Simulation summary

crystal; symmetry; case; theory; calculated band gap [eV]; experiment
VTaGe; I4/mmm, no. 139; in the unit cell of HfTaGe; SCAN+rVV10; 0.00; -
C8H6I4; P-1, no. 2; -; HSE06+D3(BJ); 3.42; -
Sn2Mo2S3Se5; P3m1; -; mTASK; 0.00; -
ScInCS; P2/m; +0.5% uniaxial strain along [001]; hybrid DFT (HSE06); 0.00; -
Sc3CoPt2; P4/mmm, no. 123; -; PBEsol+DMFT; 0.00; -
SrCaNI; P-3m1, no. 164; -; DD-PBE0; 3.25; -
C10H16O5; P1, no. 1; external pressure of 1 GPa; RS-DDH; 9.17; -
Ga5Al3N4As4; R3m; on the lattice of Ga5Al3N4P4; DFT (PBEsol); 0.00; -
InAs2Al2P5; C222_1, no. 20; -; DFT (PBEsol); 0.41; -
C10H12O8; P-1, no. 2; external pressure of 6 GPa; BLYP+D3; 2.92; -
MnCo3Ga2; P-3m1, no. 164; -; optB88-vdW; 0.00; -
BaCoO2H; P4/mmm, no. 123; -; PBEsol+SOC; 0.00; -
ZnSc4As4S; R3m, no. 160; uniaxial strain ∥ [11-20]: -1%; hybrid DFT (HSE06); 1.93; -
Pd2TeSeO6; Cm, no. 8; uniaxial strain ∥ [010]: -1%; GW (G₀W₀@HSE06); 2.99; -
C10H4Cl2N4Se4; P21/c; -; B3PW91; 2.56; -
Hf2ZrMoN2; Amm2, no. 38; in the unit cell of Hf2TiMoN2; r²SCAN+rVV10; 0.00; -
CdHgZnS3; P3m1; -; GW (G₀W₀@LDA); 1.17; -
NaV2S2O; P4/mmm, no. 123; -; r²SCAN+D3(BJ)-ATM; 0.00; -
MnCoNi14; Amm2, no. 38; -; DFT (r2SCAN); 0.00; -
Al3GaGe4Se4; C2/m, no. 12; -; HSE06+D3; 1.20; -
Ba2Cu2Cd2Te5; P-1; -; DFT (PBEsol); 0.69; -
WTiSSe3; C2/m, no. 12; external pressure of 0.5 GPa; GFN1-xTB (tight binding); 0.00; -
NbAuAl; P6_3/mmc, no. 194; -; DFT (PBEsol); 0.00; -
monoclinic niobium(IV) telluride; C2/m, no. 12; uniaxial strain ∥ [010]: +2.25%; DFT (r2SCAN); 0.00; unstrained NbTe2 (C2/m): band gap 0 eV (a metal, no gap)